DFT results

1. Hf₂NbC₃ [P-3m1, trigonal]: SevenNet-0 (machine-learned potential) formation enthalpy -0.87 eV/atom
2. ordered Sc₂IrIn₀.₅Al₀.₅ [Pmmm, orthorhombic]: PBEsol (remark: doubtful: it includes the strain energy of another functional's geometry) formation enthalpy -0.72 eV/atom
3. Ti₅SiC₆ [P31m, trigonal]: MACE-MPA-0 (machine-learned potential) formation enthalpy -0.40 eV/atom
4. ordered In₀.₅Ga₀.₅P₀.₅Sb₀.₅ [R3m, rhombohedral]: PBEsol formation enthalpy -0.17 eV/atom
5. IrCo₂NiAl₄ [P4/mmm, tetragonal]: PET-OMat-S (machine-learned potential) formation enthalpy -0.70 eV/atom
6. Au₃PdSb [P2/m, monoclinic]: PBEsol formation enthalpy -0.03 eV/atom
7. ordered MgS₀.₂Te₀.₈ [R3m, rhombohedral]: LAK (remark: doubtful: it includes the strain energy of another functional's geometry) formation enthalpy -1.06 eV/atom
8. WFeB [Fmmm]: PBE formation enthalpy -0.14 eV/atom
9. Zn4SSe3 [P3m1]: r2SCAN formation enthalpy -0.87 eV/atom
10. spinel-type LiNiO₂: PBEsol (remark: doubtful: it includes the strain energy of another functional's geometry) formation enthalpy -1.33 eV/atom [lab value: LiNiO2 (R-3m): formation enthalpy = -593.2 kJ/mol (powder, 298 K, high-temperature oxide melt drop solution calorimetry)]
11. RhNiAl₂ [P4/mmm, tetragonal]: WC (remark: doubtful: it includes the strain energy of another functional's geometry) formation enthalpy -0.82 eV/atom
12. ordered Si₀.₅Ge₀.₅ [R3m, rhombohedral]: PBEsol formation enthalpy 0.02 eV/atom
13. Co3Pd [C2/m]: optB88-vdW (remark: doubtful: it includes the strain energy of another functional's geometry) formation enthalpy 0.09 eV/atom
14. Ba₂PbSnO₆ [P4/mmm, tetragonal]: SevenNet-0 (machine-learned potential) formation enthalpy -1.97 eV/atom
15. As₂SeTe₂ [R-3m, rhombohedral]: LDA (remark: doubtful: it includes the strain energy of another functional's geometry) formation enthalpy -0.08 eV/atom
16. collapsed tetragonal LaFe₂As₂ [I4/mmm, tetragonal]: AM05 formation enthalpy -0.65 eV/atom
17. NbCr2Si6 [C222]: MACE-MPA-0 (machine-learned potential) formation enthalpy -0.37 eV/atom
18. CoIr₃Ni₂Si₃ [I-4m2, tetragonal]: PBEsol formation enthalpy -0.02 eV/atom
19. NaBiHf₂O₆ [P4mm, tetragonal]: MACE-MPA-0 (machine-learned potential) formation enthalpy -2.81 eV/atom
20. GeZrO₃ [Pnma, orthorhombic]: MACE-MPA-0 (machine-learned potential) formation enthalpy -2.42 eV/atom
21. CdCl2 [R-3m]: PBE+D3(BJ) formation enthalpy -1.21 eV/atom [lab value: formation enthalpy = -391.5 kJ/mol (298 K)]
22. Re6InGeC2 [P4/mmm]: PBEsol formation enthalpy 0.50 eV/atom
23. InGaAl8Sb10 [Cm]: PBE+D3(BJ) (remark: doubtful: it includes the strain energy of another functional's geometry) formation enthalpy -0.07 eV/atom
24. In2GaAlN4 [P1], P1 order with 67% unlike pairs: PBEsol+D3(BJ) (remark: doubtful: it includes the strain energy of another functional's geometry) formation enthalpy -0.62 eV/atom
25. PtNi₆CuAl₈ [Pmmm, orthorhombic]: PET-OMat-S (machine-learned potential) formation enthalpy -0.64 eV/atom
26. ordered Ge₀.₇₅Si₀.₂₅ [P-6m2, hexagonal]: r2SCAN formation enthalpy 0.03 eV/atom
27. Rb4TiSe4 [P-43m]: r2SCAN formation enthalpy -1.41 eV/atom
28. CdSnTe₂ [P4mm, tetragonal]: LDA (remark: doubtful: it includes the strain energy of another functional's geometry) formation enthalpy 0.02 eV/atom
29. HfPtSe₄ [C2/m, monoclinic]: r²SCAN+rVV10 formation enthalpy -0.91 eV/atom
30. Ti2SiGe [Pmmm]: r2SCAN (remark: doubtful: it includes the strain energy of another functional's geometry) formation enthalpy -0.48 eV/atom
31. rutile-type MgH₂: PET-OMAD-S (machine-learned potential) formation enthalpy -0.21 eV/atom [lab value: formation enthalpy = -74 kJ/mol (298 K)]
32. LuScTa₂O₈ [P2, monoclinic]: SCAN (remark: doubtful: it includes the strain energy of another functional's geometry) formation enthalpy -3.56 eV/atom